r2SCAN predicts that a (311) slab of BaB$_6$ (space group Pm$\bar{3}$m) (t$_{film}$ = 5.1 Å) has a mean distance to the nearest neighbour of 1.852 Å, a distance between the film's outermost nuclei of 4.551 Å and a shortest distance between two atoms of 1.606 Å.
r2SCAN predicts that a neutral In-on-Rh antisite in RhIn4 (space group P2/m) (30-atom cell, In-rich) has a formation energy of 0.52 eV.
HSE06 gives trigonal Ta3KRb2O9 (space group P3m1) (remark: doubtful) a hole mass (harmonic mean over directions) of 1.400 m_e.
PBEsol gives a Bi$_{Sb}$ center (4-fold site) in PdCuLaSb$_2$ (space group Cmme) (substituted fraction x = 1/12) a substitution energy of 0.38 eV.
HSE12s gives ZnRu$_3$Mn$_3$P$_4$ (space group P$\bar{6}$m2) a largest spin moment on one atom of 4.042 μB.
PBEsol predicts that a (110) slab of RhNaRb$_2$F$_6$ (space group Fm$\bar{3}$m) (t$_{film}$ = 12.0 Å) has an electron affinity of 3.44 eV.
r2SCAN predicts that a neutral V$_{N}$ center in Hf$_8$C$_5$N$_3$ (space group R$\bar{3}$m) (vs. pure elements, 32 atoms/cell) (remark: doubtful) has a formation energy of 3.84 eV.
BEEF-vdW gives a neutral N interstitial in cubic Laves phase LaAl2 (space group Fd-3m) (24-atom cell) a density of states within about 0.4 eV of the Fermi level of 0.586 states/eV per atom.
LDA gives Bi$_3$Pt$_2$Mg$_8$ (space group Cmmm) a density of states within about 0.4 eV of the Fermi level of 0.305 states/eV per atom.
PET-OMAD-S+D3(BJ) (machine-learned potential) predicts that Sb substituting for Bi (site 1 of 2) in BiS2 (space group C2/m) (1 in 12) has a substitution energy of 0.36 eV.
r2SCAN+rVV10 gives a (001) slab of Ni$_2$Ir (space group I4/mmm) (t$_{film}$ = 5.1 Å) (remark: doubtful: it includes the strain energy of another functional's geometry) a surface energy of 2.73 J/m².
r2SCAN gives a Sb$_{Ru}$ center in Ru$_2$ZrBa$_3$O$_9$ (space group P6$_3$/mmc) (substituted fraction x = 1/4) a density of states within about 0.4 eV of the Fermi level of 0.412 states/eV per atom.
mBEEF gives a (11$\bar{2}$0) slab of GaCuTe$_2$ (space group P3m1) (t$_{film}$ = 8.5 Å) an electron affinity of 4.27 eV.
Experimentally, CaCl2 (Pnnm) has a volume of 28.09 Å³/atom (diffraction). HSE06 predicts that tetragonal CaCl$_2$ has a volume of 28.9 Å³ per atom.
HSE06 gives a (100) slab of RuSr$_2$LiO$_6$ (space group I4/m) (t$_{film}$ = 8.2 Å) a density of states within about 0.2 eV of the Fermi level of 0.156 states/eV per atom, a spin polarisation near the Fermi level of 100 % and a largest spin moment on one atom of 1.201 μB.
PBEsol gives CoAg3Ti4 (space group C222) a density of states within about 0.4 eV of the Fermi level of 1.244 states/eV per atom.
MS-B86bl gives Pt$_3$SrP (space group C2/m) a density of states within about 0.4 eV of the Fermi level of 0.406 states/eV per atom.
r2SCAN gives Rb2SiH5F (space group I4mm) a computed smallest direct gap of 3.645 eV.
HSE06 gives LuLa$_3$O$_6$ (space group Cm) a density of 7.344 g/cm³, a mean distance to the nearest neighbour of 2.305 Å, a lattice constant a of 13.65 Å, a lattice constant b of 3.904 Å, a lattice constant c of 6.564 Å and a β of the conventional cell of 117.2 °.
PET-OMAD-S (machine-learned potential) gives Cs4Ca2Cl4I3Br (space group Amm2) a formation energy of -2.07 eV per atom.
PBEsol predicts that Cu$_2$V (space group P6/mmm) has an elastic constant C13 of 77.81 GPa, an elastic constant C33 of 423.1 GPa, an elastic constant C44 of 51.80 GPa, a Poisson's ratio (Hill average) of 0.294, a longitudinal speed of sound in a polycrystal of 6.071 km/s and a transverse speed of sound in a polycrystal of 3.278 km/s.
HSE06 predicts that a Fe$_{Ge}$ center in Ti$_2$GeO$_6$ (space group C2/c) (substituted fraction x = 1/4) has a computed widest gap near the Fermi level of 2.556 eV, a computed gap between filled and empty levels of 2.556 eV, a net spin moment of the cell of 4 μB and a largest spin moment on one atom of 3.301 μB.
PBEsol predicts that a (100) slab of PtCs$_2$H$_4$ (space group P4$_2$/mnm) (t$_{film}$ = 6.1 Å) has an electron affinity of 1.16 eV.
PBEsol predicts that a (110) slab of AuMoTi$_2$ (space group Fm$\bar{3}$m) (t$_{film}$ = 4.5 Å) has a surface energy of 2.09 J/m².